Computed values

| formula | space group | case | method | remark | result | measured |
|---|---|---|---|---|---|---|
| KLaTi2O6 | P4/mmm | +2.4% shear strain between [100] and [001] | PBEsol | - | energy relative to the unstrained cell 2.105 meV/atom; shear stress 2.389 GPa | - |
| Tl4HgVO5 | Cmcm | - | r²SCAN | - | largest spin moment on one atom 0.760 μB | - |
| Ni2TeSe | P-6m2 | on the lattice of Cu2TeSe | PBE | - | density of states within about 0.2 eV of the Fermi level 0.789 states/eV per atom; mean Fermi velocity 3.629 10⁵ m/s | - |
| CoB | Cmcm | -1.2% [100] uniaxial strain | PBE | - | lowest optical phonon at the zone centre (negative if imaginary) 193.5 cm⁻¹ | - |
| ordered W0.5Mo0.5 | R-3m | under 3 GPa pressure | PBE | - | volume 16.2 Å³ per atom | - |
| GaBN2 | P-62m | under 2 GPa pressure | r²SCAN+rVV10 | - | calculated smallest direct gap 2.632 eV | - |
| Fe3Co3Mg2C2 | P4mm | +0.5% [110] uniaxial strain | PBEsol | - | lattice constant a 3.757 Å; lattice constant c 7.508 Å; density 6.533 g/cm³; mean distance to the nearest neighbour 2.024 Å; shortest distance from Co to its first shell of neighbours 1.868 Å; longest distance from Co to its first shell of neighbours 1.881 Å | - |
| Hg2SSe | P3m1 | - | PET-OMat-S+D3(BJ) (machine-learned potential) | - | volume 27.7 Å³ per atom | - |
| CdSb | Pbca | - | revTPSS | - | volume 28.7 Å³ per atom | volume 28.46 Å³/atom (diffraction) |
| Cu2TlGaS4 | I-4 | - | LDA | without LO-TO splitting | highest zone-center phonon 336 cm⁻¹ | - |
| LiInO2 | R-3m | - | MACE-MPA-0 (machine-learned potential) | without LO-TO splitting | highest zone-center phonon 781 cm⁻¹ | - |
| Hf3C2 | P63/mmc | - | PBE | - | density 12.12 g/cm³; mean distance to the nearest neighbour 2.247 Å; lattice constant a 3.284 Å; lattice constant c 16.41 Å; mean distance from the Hf site to its first shell of neighbours 2.287 Å | - |
| Mn2CoNi | P4/mmm | - | PBE | - | lowest optical phonon at the zone centre (negative if imaginary) 189.0 cm⁻¹ | - |
| LiRu2Tl | I4/mmm | - | PBE | - | density of states within about 0.2 eV of the Fermi level 1.117 states/eV per atom; mean Fermi velocity 3.847 10⁵ m/s; spin polarisation near the Fermi level -12.76 %; largest spin moment on one atom 1.034 μB | - |
| Mo3SSe3Te2 | - | free-standing 2D crystal, in-plane ε_xx = ε_yy = +0.5% | LDA | doubtful | ionization energy 5.38 eV | - |
| YB4 | P4/mbm | - | LAK | - | calculated band gap 0.00 eV | band gap 0 eV (tetragonal, a metal, no gap) |
| PdPt3SiGe3 | Pm | -1.5% biaxial strain parallel to (001) | r²SCAN | - | density of states within about 0.2 eV of the Fermi level 0.287 states/eV per atom; energy relative to the unstrained cell 5.532 meV/atom; mean in-plane stress, positive in tension -3.455 GPa | - |
| ordered Ta0.5Nb0.5B | Amm2 | +2% [100] uniaxial strain | PBEsol | - | longest distance from Ta to its first shell of neighbours 2.542 Å; mean transverse strain -0.439 % | - |
| graphite (C) | P63/mmc | - | LCBOP (force field) | doubtful: it includes the strain energy of another functional's geometry | energy relative to the R-3m (form 1) structure 0.010 meV/atom | - |
| Hf2ZrTiN4 | P2/m | +1% biaxial strain parallel to (100) | PBEsol | - | longest distance from Zr to its first shell of neighbours 2.260 Å; strain normal to the (100) plane -0.799 % | - |
| B2 NiSi | Pm-3m | - | PBE | - | bulk modulus 176 GPa | NiSi (Pnma): bulk modulus 165 GPa (powder, 300 K, synchrotron X-ray diffraction in a diamond anvil cell) |
| ordered CdS0.5Se0.5 | P3m1 | - | PBEsol | - | calculated smallest direct gap 0.539 eV | - |
| Sc2BiSbSe4Te2 | - | free-standing 2D crystal, in-plane ε_xx = ε_yy = +2% | HSE06 | - | calculated band gap 1.65 eV | - |
| Ba4Al2TaNbO12 | I4/mmm | - | MACE-MPA-0 (machine-learned potential) | - | elastic constant C44 111.3 GPa | - |